{"compound": "Sc4InN5", "space_group": "Immm", "method": "PET-OMat-S (machine-learned potential)", "polycrystalline shear modulus in the Voigt-Reuss-Hill approximation [GPa]": 128.5, "Young's modulus E in the Hill approximation [GPa]": 313.6}
{"compound": "orthorhombic CuFeF4", "space_group": "No. 65", "method": "rSCAN", "remark": "doubtful", "mean density of states in a window of roughly ±0.2 eV centred on EF [states/eV per atom]": 0.743, "spin polarization near the Fermi level [%]": -100}
{"compound": "hexagonal CsLaHf2Se6", "space_group": "No. 187", "method": "LAK", "calculated band gap [eV]": 0.00}
{"compound": "ErNi4In", "space_group": "F-43m", "method": "MACE-MPA-0 (machine-learned potential)", "mean atomic volume [Å³ per atom]": 14.5}
{"compound": "LuNbO4", "space_group": "P-4m2", "method": "TPSS", "remark": "doubtful", "electron effective mass [mₑ]": 0.59}
{"compound": "Co4InBi", "space_group": "P-6m2", "system": "at 6 GPa", "method": "GGA-PBEsol", "mean density of states in a window of roughly ±0.2 eV centred on EF [states/eV per atom]": 1.599, "spin polarization near the Fermi level [%]": -55.79, "largest local magnetic moment (spin contribution) [Bohr magnetons]": 1.049}
{"compound": "monoclinic SnGeTe2", "space_group": "No. 10", "system": "ordered, space group P2/m", "method": "GGA-PBEsol", "cell parameter a [Å]": 7.530, "lattice parameter b [Å]": 4.286, "lattice parameter c [Å]": 10.55, "crystal density [g/cc]": 6.530, "nearest-neighbor distance averaged over all atoms [Å]": 3.012, "β (conventional cell) [°]": 90.17}
{"compound": "B2 CoGa", "system": "+1.6% strain applied along the [111] axis", "method": "r²SCAN", "mean atomic volume [Å³ per atom]": 11.7, "experiment": "unstrained CoGa (Pm-3m): volume 11.92 Å³/atom (diffraction)"}